monoclinic NaOH (P21/m), +3% strain applied along the [010] axis | PET-OMAD-S (machine-learned potential) | volume 10.2 Å^3/atom [lab value: unstrained NaOH (P21/m): volume 10.98 Å³/atom (diffraction)]
CoAl2O4 (Fd-3m) | PBEsol | volume 9.4 Å^3/atom
Zr4HfO10 (R-3m) | HSEsol | computed bandgap 5.00 eV
InAu2BiSb2 (R3m) | PBE | N(E) within ~0.2 eV of EF 0.448 states/eV per atom
Li2SbNbS6 (R-3) | SevenNet-l3i5 (machine-learned potential) | lowest Γ-point phonon frequency excluding acoustic modes (imaginary reported as negative) -84.41 cm^-1
BaCaZr2O6 (P4/mmm) | WC (remark: doubtful: it includes the strain energy of another functional's geometry) | formation energy from the elements -3.43 eV per atom
MoC2 (P6222) | LDA | formation energy from the elements 1.11 eV per atom
Ti2Mo5CrN8 (P3m1), +3% biaxial strain in the (0001) plane, other dimensions held | PBE | average nearest-neighbour interatomic distance 2.170 Å | shortest bond length from N to its first coordination sphere 2.119 Å | longest center-to-vertex distance in the N coordination polyhedron 2.284 Å
PdS2 (Pbca), -3% strain applied along the [001] axis | LDA | computed bandgap 0.00 eV [lab value: unstrained PdS2 (Pbca): band gap 0.8 eV (powder, upper end of quoted experimental range 0.7-0.8 eV)]
14H-SiC (P3m1) | PBEsol | formation energy from the elements -0.27 eV per atom [lab value: SiC (phase not stated): formation enthalpy -15 kcal/mol (298 K)]
LaBiSc2O6 (P-3m1) | PBE (remark: doubtful: it includes the strain energy of another functional's geometry) | formation energy from the elements -2.92 eV per atom
Ti5Al2C3 MAX phase, -1% strain applied along the [0001] axis | PBE | average strain perpendicular to the loading direction 0.168 %
tetragonal HfO2, 8 GPa | PET-MAD-S 1.6 (machine-learned potential) | volume 10.7 Å^3/atom [lab value: HfO2 (P21/c) at ambient pressure: volume 11.53 Å³/atom (diffraction)]
baddeleyite-type TiO2 (P21/c) | SevenNet-0 (machine-learned potential) | lowest Γ-point phonon frequency excluding acoustic modes (imaginary reported as negative) 126.4 cm^-1
Cs4SrNi3F12 (R-3m) | PBE+U | maximum site-projected spin moment 1.840 μ_B
Mg2Ni3P (R-3m), +1.5% strain along [0001], no Poisson relaxation | PBE | N(E) within ~0.2 eV of EF 0.528 states/eV per atom | strain-induced change in total energy 2.291 meV atom⁻¹ | uniaxial stress (tension positive) 3.890 GPa